Ba₃Sc₂O₆ [I4/mmm, tetragonal] / r2SCAN meta-GGA / volume: 16.8 Å³/atom
MgSnO₃ (magnesium metastannate) [R32, rhombohedral], -2.4% uniaxial deformation along [11-20] / PET-OMat-S (machine-learned potential) / volume: 11.6 Å³/atom
B2NP [P3m1] / MACE-MPA-0 (machine-learned potential) / volume: 9.1 Å³/atom
rock-salt BaO [Fm-3m] / rev-vdW-DF2 / volume: 21.1 Å³/atom
Ge3SiO8 [Cmmm], +0.5% biaxial strain in the (100) plane / rigid-ion Morse (force field) / volume: 9.2 Å³/atom
wurtzite gallium arsenide [P6₃mc, hexagonal] / PBE+D3(BJ) / volume: 23.2 Å³/atom; vs experiment: GaAs (F-43m): volume 22.59 Å³/atom (diffraction)
Cs₃TaNb₂O₉ [Cmmm, orthorhombic] / SevenNet-0 (machine-learned potential) / volume: 14.4 Å³/atom
Pb₂HfTiO₆ [P4/mmm, tetragonal], P = 5 GPa / r2SCAN meta-GGA / volume: 12.7 Å³/atom
In2GaAlS6 [P-6m2] / SevenNet-0 (machine-learned potential) / volume: 21.6 Å³/atom
ZrN [P63/mmc] / r2SCAN meta-GGA / volume: 12.1 Å³/atom; vs experiment: ZrN (Fm-3m): volume 11.99 Å³/atom (diffraction)
wurtzite indium nitride [P6₃mc, hexagonal], (0001) plane strained biaxially by +1.5% / GFN1-xTB (tight binding) / volume: 17.7 Å³/atom; vs experiment: unstrained InN (P63mc): volume 15.39 Å³/atom (diffraction)
Nb2WRuO8 [Cmm2] / DFT (PBE) / volume: 11.5 Å³/atom
MoTi₂C₂Si [P-6m2, hexagonal] / r2SCAN meta-GGA / volume: 11.9 Å³/atom
Ta₂O₅ (tantalum pentoxide) [Pmmn, orthorhombic], (100) plane strained biaxially by +1.5% / SevenNet-0+D3(BJ) (machine-learned potential) / volume: 14.3 Å³/atom; vs experiment: unstrained Ta2O5 (Pmmm): volume 12.73 Å³/atom (diffraction)
ZrHfGe₂Si₂ [C2, monoclinic], -0.75% uniaxial deformation along [001] / PET-MAD-S 1.6 (machine-learned potential) / volume: 17.1 Å³/atom
Cd2Hg3ZnTe6 [P3m1], P3m1 order with 10% unlike pairs / r2SCAN meta-GGA / volume: 34.3 Å³/atom